* Li₂TaNbO₆ (R3), pressure: 3 GPa: HSE06@PBE computed band gap 5.53 eV
* ZnSnO3 (R3c), +3% biaxial strain in the (0001) plane: PET-OMAD-S (machine-learned potential) volume 11.6 Å3/atom
* Au₂Bi (Fd3̄m), pressure: 0.5 GPa: PET-OMAD-S (machine-learned potential) volume 20.7 Å3/atom [lab value: Au2Bi (Fd-3m) at ambient pressure: volume = 20.87 Å³/atom (diffraction)]
* GdGa3O6 (Cm): MACE-MPA-0+D3(BJ) (machine-learned potential) E_f -2.41 eV atom⁻¹
* In3GaTe2Se2 (F222), -2% uniaxial strain along [001]: r2SCAN meta-GGA lattice parameter along the a axis 7.048 angstrom, b lattice parameter 11.65 angstrom, cell length c 11.55 angstrom, mass per unit volume 5.795 g/cm3, average distance from each atom to its closest neighbor 2.891 angstrom, d_min(In–first shell) 2.632 angstrom
* In2AlAsSb2 (P3m1), +3% biaxial strain in the (0001) plane: DFT (PBEsol) (remark: without LO-TO splitting) highest-frequency Γ mode without LO–TO splitting 304 1/cm
* Cu2ZnTiS4 (I-42m): vdW-DF-cx elastic stiffness c33 97.78 GPa, elastic stiffness c44 19.75 GPa
* Sr3HfTiO7 (I4mm), -1.2% biaxial strain in the (001) plane: SevenNet-l3i5+D3(BJ) (machine-learned potential) volume 13.7 Å3/atom
* PtPdGeSi (Pm), pressure: 7.5 GPa: DFT (PBEsol) lattice parameter along the a axis 5.616 angstrom, b lattice parameter 3.517 angstrom, cell length c 5.981 angstrom, mass per unit volume 11.31 g/cm3, average distance from each atom to its closest neighbor 2.441 angstrom, mean distance between the palladium site and the 10 closest atoms 2.655 angstrom
* NiAs-type AlAs (P63/mmc): PBE+D3(BJ) computed band gap 0.00 eV [lab value: AlAs (zincblende): band gap = 2.23 eV (indirect, X valley)]
* LiMg14SbO16 (P4/mmm): PBE0@PBE computed minimum vertical band gap 2.941 eV
* W₃MoO₁₂ (P4/mmm): PET-MAD-S 1.6 (machine-learned potential) bulk modulus B0 218 GPa
* BaPbSn₂O₆ (P4/mmm): HSE06@PBE computed minimum vertical band gap 3.073 eV
* ScTeCl, 2D slab, ε = +2% along the shortest lattice translation, zero transverse strain: r2SCAN+rVV10 direction-averaged hole mass mh (harmonic mean) 1.682 m0
* SiSn (Fmmm), (010) plane strained biaxially by -3.6%: AM05 lowest Γ-point phonon frequency excluding acoustic modes (imaginary reported as negative) 65.64 1/cm
* BaCa₂F₆ (P3̄m1), P3̄m1 ordered phase, 17% dissimilar pairs: PET-MAD-S 1.6+D3(BJ) (machine-learned potential) E − E(P3̄m1 order, 33% unlike pairs) -3.570 meV per atom
* Al₃Nb₃C₄ (P3m1): r2SCAN meta-GGA mass per unit volume 5.390 g/cm3, average distance from each atom to its closest neighbor 2.108 angstrom, lattice parameter along the a axis 3.120 angstrom, cell length c 14.90 angstrom, first-shell ⟨d⟩ at the Al site 2.159 angstrom
* Ga₅BP₆ (Cm): GFN1-xTB (tight binding) lowest Γ-point phonon frequency excluding acoustic modes (imaginary reported as negative) 76.68 1/cm
* Mo3ReS8 (P-6m2), at 6 GPa: PBE+D3(BJ) relative volume variation -7.967 %
* Sn2VSe6, sheet, +3% biaxial strain in its plane: DFT (PBE) average distance from each atom to its closest neighbor 2.617 angstrom, vertical distance between the top and bottom atoms 3.211 angstrom, d_min(Se–first shell) 2.504 angstrom, d_max from Se to its first coordination shell 2.833 angstrom
* TiSiC₂ (P3m1), (0001) plane strained biaxially by +2.4%: DFT (PBE) volume 12.2 Å3/atom
* In₃GaN₄ (P3m1), (0001) plane strained biaxially by -2%: CHGNet 0.3.0 (machine-learned potential) strain energy Es 6.213 meV per atom, ⟨σ∥⟩ (tension positive) -3.292 GPa
* In5Sc3N8 (Cmm2): DFT-LDA (remark: doubtful: it includes the strain energy of another functional's geometry) E_f -1.01 eV atom⁻¹
* ZrRuN2 (R-3m), +1.5% uniaxial strain along [11-20]: r2SCAN meta-GGA computed band gap 0.71 eV
* In₂Ga₃Al₃N₈ (Pm), (001) plane strained biaxially by -2%: r2SCAN meta-GGA volume 11.7 Å3/atom
* hexagonal cadmium sulphide, +1% axial strain in the [112̄0] direction: DFT (PBEsol) (remark: without LO-TO splitting) highest-frequency Γ mode without LO–TO splitting 295 1/cm [lab value: CdS (F-43m): highest zone-centre phonon = 246 cm⁻¹ (film, 4.1 nm, 100 K, in situ resonant Raman)]
* ruthenium diselenide (Pnnm), -0.8% axial strain in the [010] direction: DFT (PBEsol) (remark: doubtful) εs 25.9
* InBiS₂ (P3m1): DFT (PBE) CBM effective mass 1.14 m0
* Cs₂ClBr (P4/mmm): PBEsol+D3(BJ) CBM effective mass 0.51 m0
* BaHfO₂ (R3m): DFT (PBEsol) lattice parameter along the a axis 3.653 angstrom, cell length c 20.43 angstrom, mass per unit volume 7.340 g/cm3, average distance from each atom to its closest neighbor 2.144 angstrom
* HfVO₄ (Cmmm), -1.5% axial strain in the [001] direction: PBE+U magnetization M 0.17 μB per atom
* TaWMoP3 (Cm): PET-MAD-S 1.6 (machine-learned potential) volume 14.9 Å3/atom